Calculations on ZrTiO4 (zirconium titanate) in Pc, monoclinic (+1.8% shear strain between [001] and [010]) with DFT-PBEsol yield a computed minimum direct band gap of 2.933 eV. Experimentally, unstrained ZrTiO4 (alloy, Pbcn) has a band gap of 3.65 eV (diffuse reflectance at room temperature).
With DFT-PBEsol, we obtain for Nb2TiHfO8 in C222, orthorhombic (remark: doubtful) a DOS near EF (about ±0.4 eV) of 0.472 states/eV per atom and an electron spin polarization in an energy window around EF of 45.49 %.
With PET-OMAD-S+D3(BJ) (machine-learned potential), we obtain for Al2PAs in R3m a bulk elastic modulus of 80 GPa.
With PET-OMAD-S (machine-learned potential), we obtain for YSc4N5 in R-3m, rhombohedral an average volume per atom of 11.8 Å3/atom.
Calculations on AlAgCaLi in F-43m, cubic (at 10 GPa) with DFT-PBEsol yield an average volume per atom of 16.5 Å3/atom.
With PET-OMat-S (machine-learned potential), we obtain for Co2NiAl in I4/mmm (+1.5% shear strain between [100] and [001]) an E(ε) − E(0) of 0.983 meV per atom and a shear stress τ of 1.838 GPa.
Calculations on NiPdPtCo in Pm, monoclinic (-1% biaxial strain in the (001) plane) with PET-OMat-S (machine-learned potential) yield an E(ε) − E(0) of 2.044 meV per atom and a direction-averaged in-plane stress σip (positive for tension) of -2.515 GPa.
Calculations on MoSSe in P-6m2 (-1.5% uniaxial strain along [11-20]) with DFT (LDA) yield a computed minimum direct band gap of 1.047 eV.
Calculations on BaSnZr2O6 in Amm2 with DFT (r2SCAN) (remark: doubtful: it includes the strain energy of another functional's geometry) yield a ΔEf of -3.10 eV per atom.
With DFT-PBE, we obtain for Ga2InAs3 in Imm2, orthorhombic (+1.5% uniaxial strain along [001]) a min. optical phonon freq. at Γ (imag. as negative) of 58.68 1/cm.
With DFT-PBE, we obtain for BiMnO3 (bismuth manganite) in R3m, rhombohedral (-3% biaxial strain in the (11-20) plane, other dimensions held) (remark: doubtful) a DOS near EF (about ±0.2 eV) of 0.138 states/eV per atom and an electron spin polarization in an energy window around EF of 80.72 %.
With DFT (r2SCAN), we obtain for ZrC (zirconium carbide) in P63mc, hexagonal an average volume per atom of 15.3 Å3/atom. When ZrC (Fm-3m) is measured, the volume is 12.98 Å³/atom (298 K, diffraction).
Calculations on arsenopyrite (iron arsenic sulfide) (-4.5% biaxial strain in the (100) plane) with DFT-PBE (remark: doubtful) yield an average volume per atom of 13.4 Å3/atom. As measured, unstrained FeAsS (P21/c) has a volume of 14.62 Å³/atom (diffraction).
With PET-MAD-S 1.6 (machine-learned potential), we obtain for Ga4Al2P5As in Cm (+2% biaxial strain in the (001) plane) an average volume per atom of 21.3 Å3/atom.
Calculations on Si3C2Ge in Cmc21, orthorhombic (at 4 GPa) with DFT-PBEsol yield a longest C bond length in the first coordination shell of 1.931 Å and a volumetric change of -2.796 %.
With DFT-PBE, we obtain for Sn2MgCdO6 in R3, rhombohedral (+2.4% biaxial strain in the (11-20) plane, other dimensions held) an average electron effective mass of 0.21 mₑ.
Calculations on SnZrTe4 in I-4, tetragonal with DFT-PBEsol yield a crystal density of 5.586 g/cm3, a mean NN distance of 2.750 Å, a lattice constant a of 6.078 Å, a c of 11.59 Å and a Te-site bond length averaged over the 2 nearest neighbours of 2.766 Å.
With GW (G0W0 from PBEsol), we obtain for Al2InAs3 in I-4m2, tetragonal a computed minimum direct band gap of 1.814 eV.
With DFT (LDA), we obtain for BaMg4Si3 in P4/mmm (remark: doubtful: it includes the strain energy of another functional's geometry) a ΔEf of -0.34 eV per atom.
Calculations on a sheet of Pd5AlI2 with DFT-PBE yield an electron work function of 4.29 eV.
With GW (G0W0 from PBE), we obtain for TlGaSe2 (thallium gallium diselenide) in I4/mcm, tetragonal a computed bandgap of 0.81 eV. Experimentally, TlGaSe2 (monoclinic, C2/c) has a band gap of 1.95 eV (indirect).
With LAK, we obtain for MnPt in P4/mmm, tetragonal (at 10 GPa, started as Cmmm) (remark: doubtful) an average Fermi velocity of 9.489 10⁵ m/s.
Calculations on WMo3S4Se4 in P3m1 (-1% biaxial strain in the (0001) plane) with PBE+D3(BJ) yield a harmonic average of the effective mass of holes over crystal directions of 1.014 mₑ, an E(ε) − E(0) of 3.185 meV per atom and a direction-averaged in-plane stress σip (positive for tension) of -2.643 GPa.
With WC, we obtain for FePtNi in P3m1 a DOS near EF (about ±0.2 eV) of 0.894 states/eV per atom, an average Fermi velocity of 3.953 10⁵ m/s, an electron spin polarization in an energy window around EF of -57.76 % and a largest on-site spin moment of 2.832 Bohr magnetons.
Calculations on a nanosheet of Bi4SeTe5 (+3.6% uniaxial strain in its plane, at right angles to a shortest lattice vector) with DFT-PBEsol yield a transverse in-plane strain ε_trans of -0.767 %.
With DFT-PBE, we obtain for NbCoLa2S6 in P4/mmm, tetragonal (remark: doubtful) a largest on-site spin moment of 0.063 Bohr magnetons.
Calculations on SnHfO4 in Cmmm with MACE-MPA-0 (machine-learned potential) yield a min. optical phonon freq. at Γ (imag. as negative) of 109.7 1/cm.
Calculations on Co2Zr9P4 in P4/mbm, tetragonal with DFT-PBE yield an average volume per atom of 17.8 Å3/atom.
Calculations on Pb5C4Ge in R3m (at 3 GPa) with DFT (LDA) yield a computed bandgap of 0.00 eV.
Calculations on Ga5In2As7 in R3m, rhombohedral (-1% biaxial strain in the (0001) plane) with DFT-PBE yield a lattice strain Δd/d0 of the (0001) planes of 0.492 %.
Calculations on TaZrGe2 in Pmm2, orthorhombic (at 10 GPa) with DFT-PBEsol yield a DOS near EF (about ±0.2 eV) of 0.450 states/eV per atom.
With hybrid DFT (HSE06), we obtain for Ge4SSeTe2 in Pm, monoclinic (-0.5% biaxial strain in the (010) plane) a computed minimum direct band gap of 0.494 eV.